How well do first-principles methods describe KAgO (I4/mmm)?

Volume. Calculations give 21.54 Å³/atom with r2SCAN+D3(BJ)-ATM+SOC, 21.62 Å³/atom with PBEsol, 20.38 Å³/atom with LDA, 21.6 Å³/atom with PET-OMAD-S (machine-learned potential), 21.96 Å³/atom with r²SCAN, 23.07 Å³/atom with PBE, 21.96 Å³/atom with r2SCAN+U, 22 Å³/atom with PET-MAD-S 1.6 (machine-learned potential), 21.96 Å³/atom with PBE+D3(BJ), 22.36 Å³/atom with PBE+D4, 23.53 Å³/atom with MACE-MPA-0 (machine-learned potential), 23.18 Å³/atom with SevenNet-0 (machine-learned potential), 22.59 Å³/atom with HSE06 and 23.04 Å³/atom with PET-OMat-S (machine-learned potential). In the lab it is 22.40 Å³/atom (diffraction).

Lattice constant c. Calculations give 5.554 Å with PBE, 5.441 Å with PBEsol and 5.45 Å with r²SCAN. Experiment gives 5.458 Å (diffraction).

Lattice constant a. Calculations give 9.992 Å with PBE, 9.755 Å with PBEsol and 9.843 Å with r²SCAN. Measurements give 9.925 Å.